Simulation summary

* TiVO4 (I-4m2): LDA formation energy per atom -3.1 eV/atom
* 3R-MoSe2 (R3m): HSE06@PBE calculated VBM–CBM gap 1.3 eV [lab value: MoSe2 (R3m): optical gap = 1.54 eV (nanostructure, 1 layer, photoluminescence)]
* ZrWSi2 (Pmmm), at 3 GPa: WC N(E) within ~0.2 eV of EF 0.546 states/eV per atom, mean carrier speed at the Fermi energy 5.545 10⁵ m/s
* ZnAg3 (Pm-3m): PBE N(E) within ~0.2 eV of EF 0.276 states/eV per atom, mean carrier speed at the Fermi energy 12.38 10⁵ m/s